Computed values

Within HSE06, Sc10O6Se9 [#12] (temperature: 300) is found to have a c-axis κ_l at room temperature obtained by solving the BTE at the HSE06 level of 3.84 W/m-K. Within HSE06, BaHf(BO3)2 [R-3] (temperature: 300) is found to have a c-axis κ_l at room temperature obtained by solving the BTE at the HSE06 level of 1.57 W/m-K. Within HSE06, SnAl2HgAs4 [#121] (temperature: 300, grain: 50) is found to have a c-axis κ_l at room temperature obtained by solving the BTE at the HSE06 level of 5.16 W/m-K and a proportion of κ_lat remaining with grain-boundary scattering in 50 nm grains at room temperature (HSE06 hybrid functional) of 40 %. GaSi2Se [#164] (temperature: 300) was studied in HSE06+D3, where its c-axis κ_l at room temperature obtained by solving the BTE at the HSE06 level equals 1.49 W/m-K. WSn4O11 [#2] (temperature: 300) was studied in HSE06, where its c-axis κ_l at room temperature obtained by solving the BTE at the HSE06 level equals 17.27 W/m-K. Within HSE06, anatase-type SnO2 (temperature: 300, grain: 20) is found to have a c-axis κ_l at room temperature obtained by solving the BTE at the HSE06 level of 19.28 W/m-K. In experiments on SnO2 (P42/mnm), the thermal conductivity is 98 W/(m K) (along c, 300 K). SnRh2BaO6 [#63] (temperature: 300) was studied in HSE06, where its c-axis κ_l at room temperature obtained by solving the BTE at the HSE06 level equals 3.33 W/m-K. GaInNi2Ta2 [#115] (temperature: 300) was studied in HSE06, where its c-axis κ_l at room temperature obtained by solving the BTE at the HSE06 level equals 12.16 W/m-K. BeAl2SiN4 [I-42m] (temperature: 300) was studied in HSE06, where its c-axis κ_l at room temperature obtained by solving the BTE at the HSE06 level equals 126.84 W/m-K. Within HSE06, rock-salt YN [Fm-3m] (temperature: 300) is found to have a c-axis κ_l at room temperature obtained by solving the BTE at the HSE06 level of 21.35 W/m-K. Within HSE06, Na2InHf2N4F [R-3m] (temperature: 300) is found to have a c-axis κ_l at room temperature obtained by solving the BTE at the HSE06 level of 2.04 W/m-K. Within HSE06, Fe3Ru3Al4Si6 [P-4n2] (temperature: 300) is found to have a c-axis κ_l at room temperature obtained by solving the BTE at the HSE06 level of 7.64 W/m-K. Within HSE06, Mo2BiLu3O12 [#13] (temperature: 300) is found to have a c-axis κ_l at room temperature obtained by solving the BTE at the HSE06 level of 2.34 W/m-K. Within HSE06, SnGeO4 [#109] (temperature: 300) is found to have a c-axis κ_l at room temperature obtained by solving the BTE at the HSE06 level of 24.75 W/m-K. Within HSE06, MgGeN2 [#122] (temperature: 300, grain: 20) is found to have a c-axis κ_l at room temperature obtained by solving the BTE at the HSE06 level of 72.50 W/m-K. MgB2N2 [#166] (temperature: 300, grain: 20) was studied in HSE06, where its c-axis κ_l at room temperature obtained by solving the BTE at the HSE06 level equals 57.65 W/m-K. Within HSE06, Al10BeO16 [#160] (temperature: 300, grain: 20) is found to have a c-axis κ_l at room temperature obtained by solving the BTE at the HSE06 level of 16.98 W/m-K. ThVN3 [R3c] (temperature: 300) was studied in HSE06, where its c-axis κ_l at room temperature obtained by solving the BTE at the HSE06 level equals 4.54 W/m-K. Within HSE06, Be5Te4Se [#160] (temperature: 300) is found to have a c-axis κ_l at room temperature obtained by solving the BTE at the HSE06 level of 36.80 W/m-K. Within HSE06, TmCaNaS3 [#44] (temperature: 300) is found to have a c-axis κ_l at room temperature obtained by solving the BTE at the HSE06 level of 3.21 W/m-K. Within HSE06, cristobalite-type BAsO4 (temperature: 300) is found to have a c-axis κ_l at room temperature obtained by solving the BTE at the HSE06 level of 35.18 W/m-K. Within HSE06, Al4HfC4 [#186] (temperature: 300) is found to have a c-axis κ_l at room temperature obtained by solving the BTE at the HSE06 level of 8.65 W/m-K. Within HSE06, CuBS2 [#122] (temperature: 300) is found to have a c-axis κ_l at room temperature obtained by solving the BTE at the HSE06 level of 12.06 W/m-K. Within HSE06, Li6C3Cl2 [#14] (temperature: 300) is found to have a c-axis κ_l at room temperature obtained by solving the BTE at the HSE06 level of 1.99 W/m-K. Al2LiNa9K2As6 [#1] (temperature: 300) was studied in HSE06, where its c-axis κ_l at room temperature obtained by solving the BTE at the HSE06 level equals 0.55 W/m-K. Within HSE06, CuPbTlGeO4 [#14] (temperature: 300) is found to have a c-axis κ_l at room temperature obtained by solving the BTE at the HSE06 level of 0.28 W/m-K. CaTa2O4 [Pbcm] (temperature: 300) was studied in HSE06, where its c-axis κ_l at room temperature obtained by solving the BTE at the HSE06 level equals 47.91 W/m-K. Within HSE06, Si5C6 [R-3c] (temperature: 300) is found to have a c-axis κ_l at room temperature obtained by solving the BTE at the HSE06 level of 154.10 W/m-K. Within HSE06, TmHO [#216] (temperature: 300) is found to have a c-axis κ_l at room temperature obtained by solving the BTE at the HSE06 level of 32.94 W/m-K. Within HSE06, GeMoN4 [#160] (temperature: 300, grain: 20) is found to have a c-axis κ_l at room temperature obtained by solving the BTE at the HSE06 level of 114.79 W/m-K. Fe3Re2Si8 [#88] (temperature: 300) was studied in HSE06, where its c-axis κ_l at room temperature obtained by solving the BTE at the HSE06 level equals 7.51 W/m-K. CaLiN [#14] (temperature: 300) was studied in HSE06, where its c-axis κ_l at room temperature obtained by solving the BTE at the HSE06 level equals 2.07 W/m-K.